With rigid-ion Morse (force field), we obtain for SnO2 in Pbca (+1.5% biaxial strain in the (001) plane, other dimensions held) (remark: doubtful: this method may have relaxed the cell to another structure than the given one; without LO-TO splitting) a highest-frequency Γ mode without LO–TO splitting of 797 cm⁻¹. As measured, unstrained SnO2 (rutile, P42/mnm) has a highest zone-centre phonon of 782 cm⁻¹ (single crystal, B2g).
Calculations on Cs3RbAu2P2 in No. 6 with DFT-PBEsol yield an elastic-constant Debye temperature TD of 112.3 K.
Calculations on HfGaZn in Imma with DFT-PBEsol yield an incompressibility of 129 GPa.
With rev-vdW-DF2, we obtain for TaNi6Ga in No. 123 a density of states within about 0.2 eV of the Fermi energy of 0.210 states/eV per atom.
Calculations on CaF2 in No. 136 with DFT-PBEsol (remark: without LO-TO splitting) yield a highest-frequency Γ mode without LO–TO splitting of 428 cm⁻¹. Experiment gives CaF2 (fluorite, Fm-3m) a highest zone-centre phonon of 320 cm⁻¹ (Raman spectroscopy).
With DFT-r2SCAN, we obtain for RbKTl2S2 in Pm a density ρ of 4.971 g/cm^3, an average distance from each atom to its closest neighbor of 2.943 Å, a mean interatomic distance between rubidium and its 3 nearest neighbouring atoms of 3.193 Å and a mean interatomic distance between potassium and its 3 nearest neighbouring atoms of 3.072 Å.
With DD-r2SCANH, we obtain for chalcopyrite BeSiAs2 in I-42d a theoretical lowest direct bandgap of 1.756 eV.
Calculations on PdAu2Sn4 in No. 166 with DFT-HSE06 yield an elastic stiffness c33 of 121.8 GPa, an elastic stiffness c44 of 14.56 GPa, a ν_VRH of 0.401, a vL (polycrystal) of 3.241 km/s, a polycrystalline shear wave velocity of 1.316 km/s and an elastic-constant Debye temperature TD of 156.1 K.